1. Te (C2): r2SCAN+D3(BJ)-ATM+SOC calculated VBM–CBM gap 0.2 eV [experiment: Te (P3121): band gap 0.34 eV (300 K)]
2. thortveitite-type In₂O₇Si₂: B3LYP calculated VBM–CBM gap 5.0 eV
3. Bi₇La₃, (010) thin film, ca. 13 Å thick, outermost bismuth exchanged for arsenic: DFT (PBEsol) calculated VBM–CBM gap 0.0 eV
4. CuNiRhTa (I4̄m2), (100) surface plane, 3.8 Å thick film: HSE06 hybrid DFT calculated VBM–CBM gap 0.0 eV
5. Ni₂SnU₂ (P4/mbm), (100) surface plane, 6.7 Å thick film: BEEF-vdW calculated VBM–CBM gap 0.0 eV [experiment: bulk Ni2SnU2 (P4/mbm): band gap 0 eV (a metal, no gap)]
6. Al₃IrRh₂ (P4/mmm): HSE06 hybrid DFT calculated VBM–CBM gap 0.0 eV
7. AgAuCs₂F₆ (I4/mmm): HSEsol calculated VBM–CBM gap 2.0 eV
8. CoCu₃Sn₆ (P2₁/c): HSE06 hybrid DFT calculated VBM–CBM gap 0.0 eV
9. ordered Pt₅In₀.₅Ga₂.₅ (P2/m): GAM calculated VBM–CBM gap 0.0 eV
10. OZr₂ (P4₂/mnm), (001) surface plane, 9.8 Å thick film: HSE12s calculated VBM–CBM gap 0.0 eV
11. PdNi5 (P-6m2), (11-20) surface, 3.8 Å film: DFT (PBEsol) calculated VBM–CBM gap 0.0 eV
12. Ir4Al, (100) film, about 9 Å thick ({310} on the underlying cubic axes), with Cu for the outermost Ir: HSE06 hybrid DFT calculated VBM–CBM gap 0.0 eV